DFT results

When RbReO4 (I41/a) is calculated with PET-MAD-S 1.6 (machine-learned potential), the atomic volume is 18.5 Å3/atom.
We ran DFT (r2SCAN) on the ruthenium cobalt nickel silicide Ru2CoNiSi8 (Cm, no. 8) and found that its atomic volume is 13.5 Å3/atom.
When the tungsten molybdenum sulfide WMoS4 (P-6m2, no. 187) (+0.5% uniaxial strain along [0001]) is calculated with GFN1-xTB (tight binding) (remark: doubtful: it relaxed to a cell whose proportions differ from the given one's by over 8%), the atomic volume is 17.4 Å3/atom.
Experimentally, unstrained Mo6SnS8 (R-3) has a volume of 18.43 Å³/atom (diffraction). We ran DFT (PBEsol) on Chevrel-phase Mo6SnS8 (-0.8% uniaxial strain along [0001]) and found that its atomic volume is 17.9 Å3/atom.